We ran PET-OMAD-S (machine-learned potential) on B<sub>2</sub>InN<sub>3</sub> [P3m1, #156] and found that its Voigt–Reuss–Hill shear modulus is 114.0 GPa, its Young's modulus E in the Hill approximation is 292.3 GPa, its elastic stiffness coefficient c<sub>11</sub> is 323.1 GPa, its elastic stiffness coefficient c<sub>12</sub> is 148.7 GPa, its elastic stiffness coefficient c<sub>13</sub> is 124.3 GPa and its elastic stiffness coefficient c<sub>33</sub> is 643.2 GPa. When ZnCS3 [R-3c] is calculated with MACE-MPA-0 (machine-learned potential), the Voigt–Reuss–Hill shear modulus is 17.45 GPa, the Young's modulus E in the Hill approximation is 47.75 GPa, the elastic stiffness coefficient c<sub>11</sub> is 100.3 GPa, the elastic stiffness coefficient c<sub>12</sub> is 61.02 GPa, the elastic stiffness coefficient c<sub>13</sub> is 41.62 GPa and the elastic stiffness coefficient c<sub>33</sub> is 71.52 GPa. When rock-salt SrS [Fm-3m] is calculated with GGA-PBEsol, the Voigt–Reuss–Hill shear modulus is 34.65 GPa, the Young's modulus E in the Hill approximation is 85.45 GPa, the elastic stiffness coefficient c<sub>11</sub> is 122.9 GPa, the elastic stiffness coefficient c<sub>12</sub> is 18.55 GPa and the elastic stiffness coefficient c<sub>44</sub> is 26.20 GPa. When RuSiW [F-43m, #216] is calculated with GGA-PBEsol, the Voigt–Reuss–Hill shear modulus is 85.64 GPa, the Young's modulus E in the Hill approximation is 229.8 GPa, the elastic stiffness coefficient c<sub>11</sub> is 323.1 GPa, the elastic stiffness coefficient c<sub>12</sub> is 201.5 GPa, the elastic stiffness coefficient c<sub>44</sub> is 107.8 GPa and the Poisson's ratio ν<sub>H</sub> in the Hill approximation is 0.342. We ran GGA-PBEsol on rock-salt SnSe [Fm-3m] and found that its Voigt–Reuss–Hill shear modulus is 29.66 GPa, its Young's modulus E in the Hill approximation is 75.57 GPa, its elastic stiffness coefficient c<sub>11</sub> is 146.0 GPa, its elastic stiffness coefficient c<sub>12</sub> is 10.63 GPa, its elastic stiffness coefficient c<sub>44</sub> is 15.79 GPa and its Poisson's ratio ν<sub>H</sub> in the Hill approximation is 0.274. As measured, SnSe (α, Pnma) has a shear modulus of 16 GPa, a Young's modulus of 39 GPa and a Poisson's ratio of 0.22. When ordered AgBr<sub>0.5</sub>Cl<sub>0.5</sub> [P4/mmm, #123] is calculated with optB88-vdW, the Voigt–Reuss–Hill shear modulus is 8.52 GPa, the Young's modulus E in the Hill approximation is 24.00 GPa, the mixing energy relative to AgCl and AgBr in the Fm-3m structure is 7.354 meV per atom, the Poisson's ratio ν<sub>H</sub> in the Hill approximation is 0.409, the longitudinal wave speed c<sub>L</sub> in a polycrystal is 3.079 km/s and the v<sub>t</sub> (polycrystal) is 1.207 km/s. When CHf<sub>2</sub>O [R3m, #160] is calculated with SevenNet-0 (machine-learned potential) (remark: doubtful: it relaxed to a cell whose proportions differ from the given one's by over 8%), the Voigt–Reuss–Hill shear modulus is 31.40 GPa, the Young's modulus E in the Hill approximation is 88.82 GPa, the elastic stiffness coefficient c<sub>11</sub> is 237.1 GPa, the elastic stiffness coefficient c<sub>12</sub> is 191.3 GPa, the elastic stiffness coefficient c<sub>13</sub> is 127.5 GPa and the elastic stiffness coefficient c<sub>33</sub> is 212.2 GPa. When gallium arsenide (GaAs) is calculated with PET-OMAD-S (machine-learned potential), the Voigt–Reuss–Hill shear modulus is 37.50 GPa, the Young's modulus E in the Hill approximation is 94.01 GPa, the elastic stiffness coefficient c<sub>11</sub> is 96.94 GPa, the elastic stiffness coefficient c<sub>12</sub> is 46.80 GPa, the elastic stiffness coefficient c<sub>44</sub> is 49.13 GPa and the Poisson's ratio ν<sub>H</sub> in the Hill approximation is 0.253. Experiment gives it a shear modulus of 46.6 GPa, a Young's modulus of 124 GPa, a C11 of 119 GPa (300 K), a C12 of 54.8 GPa, a C44 of 59.4 GPa (zinc blende) and a Poisson's ratio of 0.23. When AgAl [P63/mmc] is calculated with EAM (force field) (remark: doubtful: it relaxed to a cell whose proportions differ from the given one's by over 8%), the Voigt–Reuss–Hill shear modulus is 30.43 GPa, the Young's modulus E in the Hill approximation is 83.30 GPa, the elastic stiffness coefficient c<sub>11</sub> is 167.3 GPa, the elastic stiffness coefficient c<sub>12</sub> is 94.82 GPa, the elastic stiffness coefficient c<sub>13</sub> is 70.08 GPa and the elastic stiffness coefficient c<sub>33</sub> is 154.1 GPa. We ran PET-OMat-S (machine-learned potential) on ScAuGa [P63mc] and found that its Voigt–Reuss–Hill shear modulus is 39.95 GPa, its Young's modulus E in the Hill approximation is 105.1 GPa, its elastic stiffness coefficient c<sub>11</sub> is 187.4 GPa, its elastic stiffness coefficient c<sub>12</sub> is 94.97 GPa, its elastic stiffness coefficient c<sub>13</sub> is 63.07 GPa and its elastic stiffness coefficient c<sub>33</sub> is 98.70 GPa. We ran PET-OMAD-S (machine-learned potential) on B2 YZn and found that its Voigt–Reuss–Hill shear modulus is 30.31 GPa, its Young's modulus E in the Hill approximation is 77.68 GPa, its elastic stiffness coefficient c<sub>11</sub> is 83.13 GPa, its elastic stiffness coefficient c<sub>12</sub> is 47.39 GPa, its elastic stiffness coefficient c<sub>44</sub> is 43.17 GPa and its Poisson's ratio ν<sub>H</sub> in the Hill approximation is 0.282. Measurements on it find a C11 of 99.7 GPa (single crystal, single-crystal measurement), a C12 of 46.5 GPa (single crystal, single-crystal measurement) and a C44 of 47.3 GPa (single crystal, single-crystal measurement). When cubic cadmium sulfide [F-43m, #216] is calculated with GGA-PBE, the Voigt–Reuss–Hill shear modulus is 17.41 GPa, the Young's modulus E in the Hill approximation is 47.12 GPa, the elastic stiffness coefficient c<sub>11</sub> is 66.52 GPa, the elastic stiffness coefficient c<sub>12</sub> is 46.91 GPa and the elastic stiffness coefficient c<sub>44</sub> is 25.56 GPa. In the lab, CdS (hexagonal, P63mc) shows a shear modulus of 15 GPa (polycrystal, 293 K) and a Young's modulus of 42 GPa (polycrystal, 293 K). When GeSiC2 [P-6m2] (+2.25% shear strain between [11-20] and [0001]) is calculated with PBE+D3(BJ), the Voigt–Reuss–Hill shear modulus is 53.53 GPa, the Young's modulus E in the Hill approximation is 133.3 GPa, the E<sub>strain</sub> is 0.202 meV per atom, the τ is 0.198 GPa and the Poisson's ratio ν<sub>H</sub> in the Hill approximation is 0.245. When BeSeTeZn [R3m, #160] (+3% uniaxial strain along [0001]) is calculated with GGA-PBEsol, the Voigt–Reuss–Hill shear modulus is 34.14 GPa, the Young's modulus E in the Hill approximation is 85.67 GPa, the elastic stiffness coefficient c<sub>11</sub> is 112.1 GPa, the elastic stiffness coefficient c<sub>12</sub> is 36.70 GPa and the elastic stiffness coefficient c<sub>13</sub> is 26.89 GPa. We ran PET-OMAD-S (machine-learned potential) on Al4PAs3 [I-42m] and found that its Voigt–Reuss–Hill shear modulus is 37.35 GPa, its Young's modulus E in the Hill approximation is 95.31 GPa, its elastic stiffness coefficient c<sub>11</sub> is 103.9 GPa, its elastic stiffness coefficient c<sub>12</sub> is 54.30 GPa, its elastic stiffness coefficient c<sub>13</sub> is 54.45 GPa and its elastic stiffness coefficient c<sub>33</sub> is 103.8 GPa. We ran PET-OMAD-S (machine-learned potential) on MgTi3B8 [P6/mmm] and found that its Voigt–Reuss–Hill shear modulus is 218.6 GPa, its Young's modulus E in the Hill approximation is 483.3 GPa, its elastic stiffness coefficient c<sub>11</sub> is 559.5 GPa, its elastic stiffness coefficient c<sub>12</sub> is 34.86 GPa, its elastic stiffness coefficient c<sub>13</sub> is 72.11 GPa and its elastic stiffness coefficient c<sub>33</sub> is 380.5 GPa.